Formula; Symmetry; System; Theory; Remark; Result; measured
AgF; Fm-3m; constrained to the NaF lattice; PBEsol; doubtful; density of states within about 0.2 eV of the Fermi level 0.264 states/eV per atom; -
grattarolaite (Fe3PO7); -; -; LDA+U; not the ground state; "hole mass (harmonic mean over directions) 1.819 m_e; largest spin moment on one atom 4.297 μB"; ordered moment 4.3 μB (rhombohedral, non-centrosymmetric, powder, for Fe)
ZrSSe; -; free-standing 2D crystal; rSCAN; doubtful; electron affinity 5.14 eV; -
VS2; Pnnm; -; LDA; doubtful: it includes the strain energy of another functional's geometry; energy relative to the P42/mnm structure -39.73 meV/atom; -
Si3C5; -; free-standing 2D crystal, in-plane εxx = εyy = -0.8%; r2SCAN; -; "energy relative to the unstrained cell 2.934 meV/atom; mean in-plane stress, positive in tension -2.512 N/m"; -
one-dimensional long-period superstructure PdCu3; P4/mmm; pressure: 3 GPa; MEAM (force field); -; volume 11.8 Å³ per atom; PdCu3 (P4mm) at ambient pressure: volume 12.61 Å³/atom (diffraction)
NbVC; P4/nmm; -; MACE-MPA-0 (machine-learned potential); -; formation energy -0.44 eV per atom; -
Zn2ZrTiO6; R3; -; PW91; doubtful: it includes the strain energy of another functional's geometry; formation energy -2.50 eV per atom; -
SnGeSi2O8; Pm; -; r2SCAN; -; volume 9.2 Å³ per atom; -
NbAlB4; Pmmm; -; PET-OMat-S (machine-learned potential); -; lowest optical phonon at the zone centre (negative if imaginary) 174.9 cm⁻¹; -
Ge9Si; I-4m2; +2.4% (001) biaxial strain; PBEsol; -; computed band gap 0.00 eV; -
MgZnO2; Cm; ordering with Cm symmetry, 44% of pairs unlike; SevenNet-0 (machine-learned potential); -; volume 12.3 Å³ per atom; -
MoP; P-6m2; -1.2% (0001) biaxial strain; PBEsol; -; volume 13.9 Å³ per atom; unstrained MoP (P-6m2): volume 14.35 Å³/atom (diffraction)
Co2Cu3Al2; R3m; -; PET-OMat-S (machine-learned potential); without LO-TO splitting; highest zone-center phonon 324 cm⁻¹; -
B11 TiAg; P4/nmm; -; PBE; -; formation energy -0.05 eV per atom; formation enthalpy -3.199 kJ/mol (powder, direct synthesis calorimetry)
Sb2SSeTe; R3m; +1.5% (0001) biaxial strain; GW (G0W0@PBE); -; computed band gap 0.49 eV; -
WTaSe2Te2; P-6m2; -; PBE; doubtful: it includes the strain energy of another functional's geometry; formation energy -0.41 eV per atom; -
B1 RbBr; -; -; r2SCAN; -; volume 41.5 Å³ per atom; volume 40.65 Å³/atom (diffraction)
Zr3TiN2; Pm; -2.4% biaxial strain in the (010) plane; PBEsol; -; "lattice constant a 5.151 Å; lattice constant b 3.260 Å; lattice constant c 10.23 Å; density 6.758 g/cm³; mean distance to the nearest neighbour 2.127 Å; shortest distance from Ti to its first shell of neighbours 2.035 Å"; -
WMoSe4; P-6m2; -3.6% biaxial strain in the (0001) plane; rev-vdW-DF2; -; "lattice constant a 3.184 Å; lattice constant c 13.29 Å; density 8.480 g/cm³; mean distance to the nearest neighbour 2.523 Å; shortest distance from Se to its first shell of neighbours 2.518 Å; longest distance from Se to its first shell of neighbours 2.527 Å"; -
CuHg3S4; Pmm2; -1% (010) biaxial strain; PET-OMAD-S (machine-learned potential); -; volume 22.5 Å³ per atom; -
PbSe2O5; P21/c; -1.5% uniaxial strain along [010]; HSE06@PBE; -; computed smallest direct gap 4.532 eV; -
YAlN2; C2/m; -; PET-MAD-S 1.6 (machine-learned potential); without LO-TO splitting; highest zone-center phonon 735 cm⁻¹; -
LuAg2; I4/mmm; -; WC; doubtful: it includes the strain energy of another functional's geometry; formation energy -0.40 eV per atom; -